DFT results

Crystal; Symmetry; System; Method; Remark; Result; experimental value
tetragonal Pd₂SrP₄; I4/mmm; -; hybrid DFT (HSE06); -; energy of formation -0.7 eV/atom; -
Ca2N2Se; C2/c; -; DFT (r2SCAN); -; "density of states within about 0.4 eV of the Fermi level 0.540 states/eV per atom; highest zone-centre vibration of the computed cell 1575 cm⁻¹"; -
triclinic Fe₂AsPTe₂; P1̄; -; hybrid DFT (HSE06); -; energy of formation 0.0 eV/atom; -
trigonal Sn₄Si₃C; P3m1; +0.75% biaxial strain in the (0001) plane; DFT (LDA); -; density of states within about 0.2 eV of the Fermi level 0.143 states/eV per atom; -
Ge3Si2C; P3m1; -1% biaxial strain in the (10-10) plane; HISS; -; volume 18 Å³/atom; -
orthorhombic MgB₂O₄ (magnesium metaborate); Cccm; -; DFT-PBEsol; -; calculated smallest direct gap 5.748 eV; -
hexagonal NiIrV; P6₃/mmc; -; DFT (r2SCAN); -; energy of formation -0.4 eV/atom; -
tetragonal RbKBr₂F₂; I4mm; -; DFT (LDA); -; volume 23 Å³/atom; -
rhombohedral Ga₃InP₃As; R3m; -; r²SCAN0; -; calculated band gap 2.1 eV; -
cubic GaMg₃N; Pm3̄m; -; DFT (LDA); -; volume 15 Å³/atom; -
Ca4ZnCuO6; C2/m; -; AM05; -; largest spin moment on one atom 0.451 μB; -
tetragonal PdHf; P4/nmm; -; DFT-PBEsol; without LO-TO splitting; top optical phonon 160 cm-1; -
tetragonal AgPdLu₂; P4/mmm; -; DFT (r2SCAN); doubtful; mean Fermi velocity 5.987 10⁵ m/s; -
tetragonal NbTiO₄; I4̄m2; +2% uniaxial strain along [001]; SevenNet-0 (machine-learned potential); -; lowest optical phonon at the zone centre (negative if imaginary) 82.91 cm⁻¹; -
SnGe8Pb3; Pmm2; -; DFT (r2SCAN); -; volume 28 Å³/atom; -
trigonal Mg₅Be₃S₆Se₂; P3m1; -; AK13; -; "mean electronic relative permittivity 3.811; long-wavelength refractive index (mean over directions) 1.952; birefringence (extraordinary less ordinary index) -0.040"; -
tetragonal AuBaSb; I4₁md; -; hybrid DFT (HSE06); -; calculated band gap 0.0 eV; -
tetragonal AuAgYMg; I4/mmm; -; SCAN; -; "density of states within about 0.4 eV of the Fermi level 0.479 states/eV per atom; energy of mixing from MgYAu2 and MgYAg2 in the P4/mmm structure -16.57 meV/atom"; -
monoclinic Al₂Ti₅; C2/m; at 6 GPa; EAM (force field); without LO-TO splitting; top optical phonon 297 cm-1; -
HfNb2Mo3; Amm2; -; DFT-PBEsol; -; calculated band gap 0.0 eV; -
orthorhombic TiCo₅; Amm2; -; PET-OMat-S (machine-learned potential); -; highest zone-centre vibration of the computed cell 272.0 cm⁻¹; -
tetragonal In₂AgAsS₂; I4̄m2; -; evGW@r²SCAN; -; calculated band gap 0.7 eV; -
Mg3BN3; P4/mmm; -; PET-OMat-S (machine-learned potential); -; "elastic constant C44 34.48 GPa; Poisson's ratio (Hill average) 0.290; longitudinal speed of sound in a polycrystal 8.180 km/s; transverse speed of sound in a polycrystal 4.449 km/s; elastic Debye temperature 666.2 K"; -
rhombohedral PbPdBr₆; R3̄m; -; TASK; -; calculated smallest direct gap 0.781 eV; -
tetragonal ZrTa₂C₂Si; I4mm; -; r²SCAN+SOC; -; volume 14 Å³/atom; -
tetragonal AlRu₃Ti₂; P4/mmm; +2.4% biaxial strain in the (001) plane; DFT (r2SCAN); -; volume 15 Å³/atom; -
NbVMo2; Imm2; -; PET-OMAD-S (machine-learned potential); -; "shear modulus (Hill average) 63.59 GPa; Young's modulus (Hill average) 173.0 GPa; Poisson's ratio (Hill average) 0.360; longitudinal speed of sound in a polycrystal 5.646 km/s; transverse speed of sound in a polycrystal 2.637 km/s; elastic Debye temperature 356.5 K"; -
trigonal La₃O₂S; P3̄m1; -; WC; -; density of states within about 0.2 eV of the Fermi level 0.444 states/eV per atom; -
tetragonal ZnAgTi₂; I4/mmm; -; PET-OMat-S (machine-learned potential); -; volume 17 Å³/atom; -
MgCuSn; F-43m; -; DFT-PBEsol; -; density of states within about 0.4 eV of the Fermi level 0.355 states/eV per atom; -
hexagonal zinc telluride; P6₃mc; +4.5% uniaxial strain along [0001]; DFT-PBEsol; -; volume 29 Å³/atom; unstrained ZnTe (P63mc): volume 27.59 Å³/atom (diffraction)
GaNbO4; I-4; -; DFT (LDA); doubtful; hole mass (harmonic mean over directions) 3.718 m_e; -